Simulation summary

crystal & space group & functional & remark & result & measured \\
\hline
monoclinic V2O3 & - & r2SCANh & - & maximum on-site magnetic moment 1.45 μ_B; saturation magnetic polarisation Js 0.00 T; energy change from FM to the most stable non-FM ordering -29 meV per magnetic atom & ordered moment = 1.2 μB (for V, neutron diffraction) \\
Mn(SH)Br & Pmn21, no. 31 & r2SCAN+rVV10 & - & maximum on-site magnetic moment 4.36 μ_B; saturation magnetic polarisation Js 0.00 T; energy change from FM to the most stable non-FM ordering -74 meV per magnetic atom & - \\
YNiTiS5 & Cm, no. 8 & r2SCAN+rVV10 & the magnetic order is undecided & maximum on-site magnetic moment 0.53 μ_B; saturation magnetic polarisation Js 0.03 T; magnitude of the spin polarisation of the Fermi-level density of states 20 %; energy change from FM to the most stable non-FM ordering 0.0 meV per magnetic atom & - \\
FeReF7 & Pmmm, no. 47 & r2SCAN+U+rVV10 & - & maximum on-site magnetic moment 3.36 μ_B; saturation magnetic polarisation Js 0.00 T; energy change from FM to the most stable non-FM ordering -13 meV per magnetic atom & - \\
Y2Ni2O5 & I4/mmm & r2SCAN+U & - & maximum on-site magnetic moment 1.65 μ_B; saturation magnetic polarisation Js 0.00 T; energy change from FM to the most stable non-FM ordering -53 meV per magnetic atom & - \\
BaTi3Ga5 & C2/m, no. 12 & r2SCAN & - & maximum on-site magnetic moment 0.79 μ_B; saturation magnetic polarisation Js 0.00 T; magnitude of the spin polarisation of the Fermi-level density of states 0.00 %; energy change from FM to the most stable non-FM ordering -22 meV per magnetic atom & - \\
K4FeTe3 & C2/m, no. 12 & r2SCAN & - & maximum on-site magnetic moment 3.38 μ_B; saturation magnetic polarisation Js 0.00 T; energy change from FM to the most stable non-FM ordering -3 meV per magnetic atom & - \\
CoPt2Te4 & C2/m, no. 12 & r2SCAN+rVV10 & - & maximum on-site magnetic moment 1.52 μ_B; saturation magnetic polarisation Js 0.00 T; magnitude of the spin polarisation of the Fermi-level density of states 0.00 %; energy change from FM to the most stable non-FM ordering -11 meV per magnetic atom & - \\
NaRuO3 & R-3, no. 148 & r2SCAN & - & maximum on-site magnetic moment 1.40 μ_B; saturation magnetic polarisation Js 0.00 T; energy change from FM to the most stable non-FM ordering -208 meV per magnetic atom & - \\
Cu4FeTiO6 & C2/m, no. 12 & r2SCAN+U & - & maximum on-site magnetic moment 3.90 μ_B; saturation magnetic polarisation Js 0.00 T; energy change from FM to the most stable non-FM ordering -21 meV per magnetic atom & - \\
AuVCl6 & P-1 & r2SCAN+U+rVV10 & - & maximum on-site magnetic moment 1.72 μ_B; saturation magnetic polarisation Js 0.00 T; energy change from FM to the most stable non-FM ordering -6 meV per magnetic atom & - \\
Rb3LiMn2InF11 & P4/nmm & r2SCAN+U & the magnetic order is undecided & maximum on-site magnetic moment 4.22 μ_B; saturation magnetic polarisation Js 0.00 T & - \\